Simulation summary

Co2Sn2Si (P-3m1)
functional: PBEsol
remark: without LO-TO splitting
highest Γ-point phonon frequency: 390 cm^-1

SiCN2 (Pmn21), (001)-plane biaxial strain: +1%
functional: optB88-vdW
cell volume per atom: 9.2 A^3/atom

manganese diselenide (P63/mmc)
functional: rVV10
remark: not the ground state; doubtful: it relaxed to a cell whose proportions differ from the given one's by over 8%
magnetic moment: 0.39 Bohr magnetons per atom
observed: MnSe2 (P-3m1): saturation moment per atom 1.3 μB (monolayer, film, approximate, MBE-grown on GaSe-seeded GaAs)

ordered Hf0.5Ti0.5SeTe (P-3m1), uniaxial [11-20] strain of +0.5%
functional: r²SCAN+D3(BJ)
mean transverse normal strain: -0.099 %

ReCrB2 (Amm2)
functional: WC
electronic density of states near the Fermi level (within about 0.2 eV): 0.606 states/eV per atom
average Fermi velocity: 4.294 10⁵ m/s

CuZnScSe3 (Cm)
functional: TASK
remark: doubtful
orientationally averaged effective hole mass (harmonic average): 1.136 m₀

silicon ditelluride (I-42d), uniaxial [001] strain of +1.6%
functional: r2SCAN
mean transverse normal strain: -0.792 %

Ni2CuMg3 (P-3m1)
functional: mBEEF
formation energy: -0.16 eV/atom

RuB2 (Pmmn)
functional: r2SCAN
lattice parameter along the a axis: 2.867 Å
unit-cell parameter b: 4.643 Å
cell length c: 4.039 Å
calculated density: 7.578 g cm⁻³
nearest-neighbor distance averaged over all atoms: 1.933 Å
observed: a = 4.646, b = 2.866, c = 4.046 Å (orthorhombic, powder XRD, on the paper's own axes), density 7.567 g/cm³ (X-ray)

strontium gallate (P21/m)
functional: SevenNet-0 (machine-learned potential)
bulk elastic modulus: 123 GPa

ilmenite-type zinc metatitanate (R-3), (0001)-plane biaxial strain: -1.2%
functional: r2SCAN
static relative permittivity: 22.8
observed: unstrained ZnTiO3 (R-3): static permittivity 19 (ceramic, at 10 GHz)

NbCoSi (P-62m)
functional: AM05
formation energy: -0.74 eV/atom